vdW-DF-C09 run on TaS2 (R-3m, #166), -1% biaxial strain in the (0001) plane finished: average volume per atom = 18.3 Å3/atom [expt.: unstrained TaS2 (Fmm2): volume = 35.06 Å³/atom (diffraction)]
GGA-PBEsol run on PdPtSi2 (P21/m, #11), -1% uniaxial strain along [010] finished: average volume per atom = 14.7 Å3/atom
r²SCAN run on Pb3ZrTi2O9 (Pmm2, #25), +2% biaxial strain in the (001) plane finished: cell length a = 4.062 Å, cell parameter along the b axis = 12.08 Å, lattice constant c = 4.178 Å, crystallographic density D_x = 7.719 g/cm³, ⟨d_NN⟩ = 2.037 Å, shortest bond length from O to its first coordination sphere = 1.766 Å
GGA-PBE run on kappa-Hf9Mo4Co finished: average volume per atom = 19.6 Å3/atom
GGA-PBEsol run on HgZnS2 (P3m1, #156), at 1 GPa finished: hole effective mass (harmonic mean over directions) = 0.183 mₑ
GGA-PBEsol run on Mg5Cd2O7 (C2/m) finished: crystallographic density D_x = 5.161 g/cm³, ⟨d_NN⟩ = 2.095 Å, cell length a = 9.830 Å, cell parameter along the b axis = 4.395 Å, lattice constant c = 6.898 Å, β angle of the conventional unit cell = 98.22 degrees
r2SCAN+rVV10 run on MgZn3O4 (P-4m2, #115), +3% uniaxial strain along [110] finished: energy relative to the unstrained structure = 2.050 meV atom⁻¹, σ (uniaxial, tension positive) = 2.003 GPa
PET-OMat-S (machine-learned potential) run on Ga5AlP3As3 (Pmm2, #25), +2% uniaxial strain along [001] finished: average volume per atom = 22.4 Å3/atom
PBE+D4 run on Ga3AsSb2 (P3m1, #156), +3% biaxial strain in the (0001) plane finished: density of states within about 0.2 eV of the Fermi energy = 0.047 states/eV per atom
HSE run on SnSe (P63/mmc, #194) finished: calculated VBM–CBM gap = 0.00 eV [expt.: SnSe (B29, Pnma): band gap = 0.88 eV]
GGA-PBE run on HgSiNP (P3m1) finished: cell length a = 3.638 Å, lattice constant c = 6.192 Å, crystallographic density D_x = 6.401 g/cm³, ⟨d_NN⟩ = 2.003 Å, shortest bond length from N to its first coordination sphere = 1.677 Å, longest N bond length in the first coordination shell = 1.677 Å
r2SCAN+D3(BJ) run on Ga4TeSeS2, ultrathin sheet (remark: doubtful) finished: ionization potential (IP) = 5.51 eV
r2SCAN0 run on ScNbO4 (P-4m2, #115) finished: calculated minimum direct band gap = 4.665 eV [expt.: ScNbO4 (P2/c): optical gap = 4.8 eV (from a fit with excitons, not a Tauc plot, at room temperature, by diffuse reflectance, on a powder)]
GGA-PBEsol run on α-GeTe finished: cell length a = 4.156 Å, lattice constant c = 10.43 Å, crystallographic density D_x = 6.397 g/cm³, ⟨d_NN⟩ = 2.831 Å, shortest interatomic distance involving Ge = 2.831 Å [expt.: a = 4.163 Å (powder X-ray diffraction), density = 6.19 g/cm³ (rhombohedral)]
LDA run on TaSbO5 (Pm, #6), -1.6% biaxial strain in the (100) plane finished: average volume per atom = 13.3 Å3/atom
r²SCAN run on TiTaC2 (P4/mmm, #123), +1% uniaxial strain along [100] finished: lowest ω_opt(Γ) (< 0 if imaginary) = 236.3 1/cm
PET-MAD-S 1.6 (machine-learned potential) run on HgCuAs (P4/nmm, #129) finished: average volume per atom = 18.5 Å3/atom
GGA-PBEsol run on rock-salt PbTe (Fm-3m), -1.2% uniaxial strain along [001] finished: calculated VBM–CBM gap = 0.58 eV [expt.: unstrained PbTe (rock salt, Fm-3m): band gap = 0.19 eV (4 K, earlier experiment)]
GGA-PBEsol run on ZrSiO4 (I-4m2, #119) (remark: doubtful) finished: conduction-band effective mass = 1.10 mₑ
GGA-PBE run on Co3NiPt4 (Im-3m, #229) finished: heat of formation = 0.07 eV per atom
PET-OMAD-S (machine-learned potential) run on SrCaNCl (R3m, #160), +2.4% biaxial strain in the (0001) plane finished: average volume per atom = 21.0 Å3/atom
MACE-MPA-0 (machine-learned potential) run on Mo3Mn3Pt2 (P-6m2, #187) finished: heat of formation = -0.10 eV per atom
LDA run on MoAsF (R3m, #160), +2.25% uniaxial strain along [1-100] (remark: doubtful) finished: conduction-band effective mass = 0.96 mₑ
PET-MAD-S 1.6+D3(BJ) (machine-learned potential) run on wurtzite AlP (remark: without LO-TO splitting) finished: highest phonon wavenumber at q = 0 (without LO–TO splitting) = 444 1/cm